Q: What does PET-MAD-S 1.6 (machine-learned potential) give for Ru2CoIrSi8 [R3m] (under an applied pressure of 3 GPa)?
A: The volume per atom is 14.2 A^3/atom.

Task: estimate the DFT (PBE) result for ScAlO3 [R3c].
Answer: volume per atom 10.1 A^3/atom
As measured, ScAlO3 (Pnma) has a volume of 9.30 Å³/atom (diffraction).

Q: What does PET-MAD-S 1.6+D3(BJ) (machine-learned potential) give for Mo4S3Se3Te2 [Pm]?
A: The volume per atom is 20.7 A^3/atom.

Task: estimate the MACE-MPA-0 (machine-learned potential) result for CoCuSi2 [Pmn21].
Answer: volume per atom 12.5 A^3/atom

Q: What does r2SCAN meta-GGA give for NaSbO3 [P4/mbm]?
A: The volume per atom is 11.5 A^3/atom.
In experiments on NaSbO3 (R-3), the volume is 12.92 Å³/atom (diffraction).

Q: What does DFT (PBEsol) give for MnGa2SnO6 [P-6m2]?
A: The volume per atom is 11.4 A^3/atom.

Task: estimate the PET-OMat-S+D3(BJ) (machine-learned potential) result for TiSnS4 [P-3m1].
Answer: volume per atom 20.5 A^3/atom

Q: What does WC give for In2Al4Sb3As3 [Cm]?
A: The volume per atom is 28.0 A^3/atom.

Task: estimate the PET-MAD-S 1.6 (machine-learned potential) result for NaF [Pm-3m].
Answer: volume per atom 10.9 A^3/atom
In experiments on NaF (Fm-3m), the volume is 12.44 Å³/atom (303 K, diffraction).

Q: What does SevenNet-l3i5 (machine-learned potential) give for Sr3CrN3 [P63/m] (remark: doubtful: it relaxed to a cell whose proportions differ from the given one's by over 8%)?
A: The volume per atom is 21.7 A^3/atom.

Task: estimate the DFT (PBE) result for HfSiC2 [R3m].
Answer: volume per atom 13.3 A^3/atom

Task: estimate the PET-OMat-S (machine-learned potential) result for BaCrO2 [P4/mmm].
Answer: volume per atom 16.4 A^3/atom

Task: estimate the PET-MAD-S 1.6 (machine-learned potential) result for C15 SrRh2.
Answer: volume per atom 18.9 A^3/atom

Task: estimate the DFT (PBEsol) result for ScIn3Al2N6 [P3m1] (uniaxial strain ∥ [0001]: +1.5%).
Answer: volume per atom 13.7 A^3/atom

Task: estimate the DFT-LDA result for InGaN2 [P3m1] (-4.5% uniaxial strain along [1-100]).
Answer: volume per atom 13.0 A^3/atom

Task: estimate the PET-MAD-S 1.6 (machine-learned potential) result for Sr2TiSnO6 [I4/m] (uniaxial strain ∥ [001]: +0.75%).
Answer: volume per atom 12.6 A^3/atom